- rock-salt barium monoselenide (space group Fm-3m): rev-vdW-DF2 (remark: without LO-TO splitting) highest zone-center phonon 108 cm-1 [observed: highest zone-centre phonon = 100 cm⁻¹ (infrared reflection TO mode)]
- CsCl-type GdRh: r²SCAN+D4 longitudinal speed of sound 3.83 km/s, transverse speed of sound 1.76 km/s, Debye temperature 217 K [observed: Debye temperature = 198 K (CsCl type, polycrystal, calorimetric, heat pulse calorimetry)]
- α-magnesium dihydride: BEEF-vdW formation energy -0.20 eV/atom [observed: formation enthalpy = -75.3 kJ/mol (rutile)]
- K2SO4 (dipotassium sulfate) (space group Pnma): MS2 isotropic shear modulus 16.4 GPa, isotropic Young's modulus 42.1 GPa, isotropic Poisson's ratio 0.283, elastic constant C11 58.3 GPa, elastic constant C12 21.5 GPa, elastic constant C13 20.2 GPa [observed: shear modulus = 17.4 GPa, Young's modulus = 44.1 GPa, Poisson's ratio = 0.27]
- Nb3Au (space group Pm-3n): GGA-PBEsol magnetic moment 0.00 μB/atom
- pyrochlore ytterbium dititanate: HSE06+D3 lattice constant a 9.927 Å [observed: a = 10.091 Å (diffraction)]
- cubanite (CuFe2S3) (space group Pnma): AM05 (remark: it relaxed far from the starting structure) elastic constant C33 117 GPa, elastic constant C44 33.6 GPa, elastic constant C66 29.1 GPa
- B6P (space group R-3m): PBE0 Debye temperature 1406 K [observed: Debye temperature = 1160 K (boron carbide type, from elastic constants, sound velocities)]
- CsCl-type ScRu: SCAN lattice constant a 3.186 Å [observed: a = 3.203 Å (experimental lattice constant quoted from earlier work)]
- goslarite (ZnSO4·7H2O): vdW-DF-cx volume 8.8 Å³/atom
- orthoferrite TmFeO3: revPBE+D3 volume 11.0 Å³/atom [observed: volume = 11.10 Å³/atom (diffraction)]
- Be3Al2Si6O18 (beryllium aluminium silicate) (space group P6/mcc): HSE06 hybrid DFT volume 11.7 Å³/atom [observed: volume = 11.63 Å³/atom (diffraction)]
- Ag8SiS6 (space group Pna21): HSE06 hybrid DFT lattice constant a 15.154 Å, lattice constant b 7.542 Å, lattice constant c 10.655 Å [observed: a = 15.058, b = 7.436, c = 10.541 Å (298 K, powder XRD, on the paper's own axes)]
- fluorite calcium difluoride: RPBE highest phonon at Γ with LO-TO splitting 430 cm⁻¹, LO phonon at Γ 430 cm⁻¹ [observed: zone-centre LO phonon = 473 cm⁻¹ (fluorite)]
- A15 Cr3Ga (space group Pm-3n): r2SCAN meta-GGA (remark: in its own antiferromagnetic order) magnetic moment 0.00 μB/atom
- CsTa3O6(SeO3)2 (space group P-3m1): BEEF-vdW formation energy -2.15 eV/atom
- L12 CrPt3: RPBE lattice constant a 3.941 Å [observed: a = 3.873 Å (diffraction)]
- β-germanium disulphide: r2SCAN meta-GGA formation energy -0.40 eV/atom [observed: formation enthalpy = -125 kJ/mol (at 298 K, by fluorine bomb calorimetry)]
- MnP-type iridium monosilicide: r²SCANh volume 14.0 Å³/atom [observed: volume = 13.99 Å³/atom (diffraction)]
- NiO (space group Fm-3m): r²SCANh (remark: in its own antiferromagnetic order) magnetic moment 0.00 μB/atom
- PrNi5 (space group P6/mmm): optB86b-vdW formation energy -0.28 eV/atom [observed: formation enthalpy = -160.6 kJ/mol, or -0.2774 eV/atom (CaCu5 type)]
- δ-AuSn (space group P63/mmc): r2SCAN meta-GGA formation energy -0.13 eV/atom [observed: formation enthalpy = -0.16 eV/atom (nickel arsenide structure)]
- half-Heusler HoNiSb: rVV10 volume 21.6 Å³/atom [observed: volume = 20.46 Å³/atom (diffraction)]
- cristobalite-type boron orthophosphate: GGA-PBE lattice constant a 4.428 Å, lattice constant c 6.705 Å [observed: a = 4.341, c = 6.637 Å (tetragonal, ordered low-cristobalite superstructure, powder X-ray diffraction)]
- Zn4Si2O7(OH)2·H2O (space group Imm2): r2SCAN meta-GGA volume 11.5 Å³/atom [observed: volume = 11.48 Å³/atom (diffraction)]
- scheelite-type barium molybdate(VI) (space group I41/a): GGA-PBEsol elastic constant C33 84.6 GPa, elastic constant C44 27.5 GPa, elastic constant C66 33.8 GPa
- Ba2CuTeO6 (space group C2/m): r²SCANh computed least direct gap 2.72 eV
- La4Ni3O10 (La-4310) (space group Cmce): r²SCAN+D3 volume 12.1 Å³/atom [observed: volume = 12.16 Å³/atom (diffraction)]
- IrSe2 (iridium(IV) selenide) (space group Pnma): HSE06+D3 volume 18.7 Å³/atom [observed: volume = 19.35 Å³/atom (diffraction)]
- Pb3Bi2S6 (space group Cmcm): DFT-LDA lattice constant a 4.027 Å, lattice constant b 13.216 Å, lattice constant c 20.347 Å [observed: a = 4.09, b = 13.58, c = 20.51 Å (diffraction, on the paper's own axes)]
- L21 Ni2TiIn: RPBE volume 14.8 Å³/atom
- cubic barium zirconium oxide: GGA-PBE (remark: without LO-TO splitting) highest zone-center phonon 471 cm-1 [observed: highest zone-centre phonon = 516 cm⁻¹ (cubic perovskite, single crystal, infrared reflectivity with Kramers-Kronig analysis)]